{"formula": "cubic palladium ditelluride (PdTe2)", "sg": "Pa-3, #205", "xc": "GGA-PBEsol", "longitudinal speed of sound in a polycrystal [km/s]": 3.925, "transverse speed of sound in a polycrystal [km/s]": 1.829, "elastic Debye temperature [K]": 213.5, "observed": "PdTe2 (trigonal CdI2 type, P-3m1): Debye temperature = 202 K (single crystal, calorimetric, thermal relaxation calorimetry)"}
{"formula": "cubic Cs2SiH6", "sg": "Fm-3m, #225", "xc": "HISS+SOC", "calculated band gap [eV]": 3.86}
{"formula": "orthorhombic NbCr2C2N", "sg": "Amm2, #38", "xc": "HSE", "lowest optical phonon at the zone centre (negative if imaginary) [cm⁻¹]": 286.3}
{"formula": "SrZnCdF6", "sg": "P312", "xc": "AM05", "calculated smallest direct gap [eV]": 4.451}
{"formula": "Li2TiF6", "sg": "P-31m", "xc": "GGA-PBEsol", "calculated smallest direct gap [eV]": 4.868}
{"formula": "orthorhombic W2IrNi", "sg": "Pmm2, #25", "case": "+3% [100] uniaxial strain", "xc": "r2SCAN+SOC", "remark": "doubtful", "energy relative to the unstrained cell [meV/atom]": 17.23}
{"formula": "MgSnCl6", "sg": "R-3", "xc": "r2SCAN+D3(BJ)", "remark": "without LO-TO splitting", "highest zone-center phonon [cm-1]": 317}
{"formula": "monoclinic Mg2Zn3S2SeTe2", "sg": "Cm, #8", "xc": "PBEsol+D3(BJ)", "volume [Å³/atom]": 24.4}
{"formula": "tetragonal Pt2CdGa", "sg": "P4/mmm, #123", "xc": "HSE", "remark": "doubtful", "mean Fermi velocity [10⁵ m/s]": 10.52}
{"formula": "monoclinic ordered Ga0.5Al0.5Sb", "sg": "P21/m, #11", "xc": "PET-MAD-S 1.6+D3(BJ) (machine-learned potential)", "formation energy [eV/atom]": -0.09}
{"formula": "rhombohedral ZnGa4P4S", "sg": "R3m, #160", "case": "(11-20)-plane biaxial strain: +1.5%", "xc": "r2SCAN+D3(BJ)-ATM", "mean electronic relative permittivity": 8.635, "long-wavelength refractive index (mean over directions)": 2.939}
{"formula": "monoclinic Pt2P3N", "sg": "P21, #4", "xc": "HSE", "calculated band gap [eV]": 0.71}
{"formula": "tetragonal Ag2InAlSe4", "sg": "I-4, #82", "xc": "PET-MAD-S 1.6 (machine-learned potential)", "mean lattice thermal conductivity at 300 K [W/(m K)]": 0.934, "lattice thermal conductivity across the c axis at 300 K [W/(m K)]": 0.967, "lattice thermal conductivity along the c axis at 300 K [W/(m K)]": 0.867, "mean lattice thermal conductivity at 300 K with a single isotope of each element [W/(m K)]": 0.936}
{"formula": "monoclinic NaGaGeSe2S2", "sg": "C2, #5", "xc": "HSE", "volume [Å³/atom]": 26.1}
{"formula": "triclinic AlPOTe3", "sg": "P1, #1", "xc": "r²SCAN", "remark": "doubtful", "static dielectric constant": 12.2}
{"formula": "powellite (calcium molybdate)", "case": "+3% [110] uniaxial strain", "xc": "HSE", "calculated band gap [eV]": 5.02, "observed": "unstrained CaMoO4 (tetragonal scheelite, I41/a): band gap = 3.79 eV (powder, UV-vis diffuse reflectance)"}
{"formula": "GaAl2N2As", "sg": "I-4m2", "xc": "GGA-PBEsol", "calculated band gap [eV]": 0.00}
{"formula": "CaY2S3O", "sg": "Cm", "xc": "GGA-PBEsol", "volume [Å³/atom]": 22.2}
{"formula": "NbVMo4", "sg": "Cmmm", "xc": "SevenNet-l3i5 (machine-learned potential)", "shear modulus (Hill average) [GPa]": 43.22, "Young's modulus (Hill average) [GPa]": 122.0, "Poisson's ratio (Hill average)": 0.412, "longitudinal speed of sound in a polycrystal [km/s]": 5.597, "transverse speed of sound in a polycrystal [km/s]": 2.168, "elastic Debye temperature [K]": 291.2}
{"formula": "tetragonal Pb2TiNbO6", "sg": "P4/mmm, #123", "case": "(001)-plane biaxial strain: -1%", "xc": "HSE", "remark": "without LO-TO splitting", "highest zone-center phonon [cm-1]": 592}
{"formula": "trigonal RbAgHfF6", "sg": "P312, #149", "xc": "r²SCAN", "calculated smallest direct gap [eV]": 3.849}
{"formula": "monoclinic ordered Sn0.5Ge0.5Te", "sg": "Cm, #8", "xc": "TPSSh", "calculated smallest direct gap [eV]": 0.572}
{"formula": "Ba4Zn2BiAsSb2", "sg": "Pm", "xc": "PET-MAD-S 1.6 (machine-learned potential)", "lowest optical phonon at the zone centre (negative if imaginary) [cm⁻¹]": 45.44}
{"formula": "tetragonal Ta2WNi", "sg": "P4/mmm, #123", "xc": "vdW-DF3-opt1", "density of states within about 0.2 eV of the Fermi level [states/eV per atom]": 0.938, "mean Fermi velocity [10⁵ m/s]": 3.256}
{"formula": "BeCuAgGeS4", "sg": "I-4", "xc": "r²SCAN", "remark": "doubtful", "electron effective mass [m_e]": 0.25}
{"formula": "triclinic ordered GeS0.5Se1.5", "sg": "P-1, #2", "case": "using the Hf2SSe3 cell parameters", "xc": "r2SCAN+rVV10", "remark": "without LO-TO splitting", "highest zone-center phonon [cm-1]": 307}
{"formula": "C2F6S", "sg": "P21/m", "case": "at 2 GPa", "xc": "r2SCAN+D3(BJ)", "volume [Å³/atom]": 11.9}
{"formula": "tetragonal ordered MgS0.8Te0.2", "sg": "I-4, #82", "xc": "SevenNet-l3i5 (machine-learned potential)", "bulk modulus [GPa]": 50}
{"formula": "defect chalcopyrite magnesium gallium selenide", "xc": "r²SCAN", "elastic Debye temperature [K]": 245.1}
{"formula": "monoclinic SrPbMgO2ICl", "sg": "Cm, #8", "case": "using the SrPbCdO2ICl cell parameters", "xc": "r²SCAN", "remark": "without LO-TO splitting", "highest zone-center phonon [cm-1]": 571}
{"formula": "trigonal CoNi2Si6", "sg": "P-3m1, #164", "xc": "GGA-PBEsol", "resistivity at 300 K [μΩ cm]": 7.6}
{"formula": "LaAgGa2", "sg": "R-3m", "xc": "GGA-PBEsol", "elastic constant C13 [GPa]": 52.18, "elastic constant C33 [GPa]": 85.70, "elastic constant C44 [GPa]": 46.43, "Drude plasma energy (mean over directions) [eV]": 4.280, "Drude plasma energy (in the basal plane) [eV]": 4.548, "Drude plasma energy (along c) [eV]": 3.687}